At the DFT (r2SCAN) level, rhombohedral FeScO3 (R32, rhombohedral) (lattice fixed to that of FeAlO3) shows a largest spin moment on one atom of 3.806 μB. Measurements on unstrained FeScO3 (R3c) find an ordered moment of 3.71 μB (for Fe, roughly, at 5 K).
At the DFT (r2SCAN) level, tetragonal MgLaCrO4 (P4/nmm, tetragonal) shows a largest spin moment on one atom of 2.800 μB.
According to DFT (r2SCAN), monoclinic Co11CuO16 (P2/m, monoclinic) has a largest spin moment on one atom of 2.620 μB.
According to hybrid DFT (HSE06), Sr2NiTeO6 (I4/m) (remark: not the ground state) has a largest spin moment on one atom of 1.732 μB.
According to HSEsol, orthorhombic Co2RuO4 (Imma, orthorhombic) has a largest spin moment on one atom of 2.462 μB.
According to DFT (r2SCAN), monoclinic Ba3PtCrO6 (C2/c, monoclinic) has a largest spin moment on one atom of 3.620 μB.
According to PBE+U, orthorhombic Cs2CrVF10 (Pmc21, orthorhombic) has a largest spin moment on one atom of 2.020 μB.
According to PBE+U, tetragonal Eu2Cu6Si5 (I4/mmm, tetragonal) has a largest spin moment on one atom of 6.660 μB.
At the rVV10 level, FePS3 (C2/m) (remark: not the ground state) shows a largest spin moment on one atom of 3.183 μB. In experiments on FePS3 (C2/m), the ordered moment is 4.52 μB (monoclinic layered, single crystal, for Fe, 2 K, single-crystal neutron diffraction).
At the hybrid DFT (HSE06) level, a 2D sheet of CrNbSe4 (remark: doubtful: the run may have ended in a false, metastable or unconverged electronic or spin state) shows a largest spin moment on one atom of 3.005 μB.
According to DFT-PBE, cubic Mn3Ni20As6 (Fm-3m, cubic) has a largest spin moment on one atom of 3.940 μB.
According to DFT (r2SCAN), orthorhombic InMn3Al2O9 (Cmc21, orthorhombic) has a largest spin moment on one atom of 3.580 μB.
At the DFT (LDA) level, monoclinic PtNi6 (C2/m, monoclinic) (AFM, alternating (010) planes) shows a largest spin moment on one atom of 0.309 μB and an energy relative to the ferromagnetic start of 26.98 meV per Ni atom.
At the WC level, a sheet of VSnS2Se2 (remark: doubtful) shows a largest spin moment on one atom of 0.582 μB.
At the HSE03 level, a sheet of NiClI (+1% biaxial strain in its plane) shows a largest spin moment on one atom of 1.536 μB.
According to DFT-PBE, orthorhombic BaCoSO (Cmcm, orthorhombic) (AFM, alternating (001) planes) has a largest spin moment on one atom of 1.984 μB. When BaCoSO (orthorhombic, BaZnSO type, Cmcm) is measured, the ordered moment is 3.017 μB (single crystal, for Co, 100 K, neutron Laue diffraction refinement).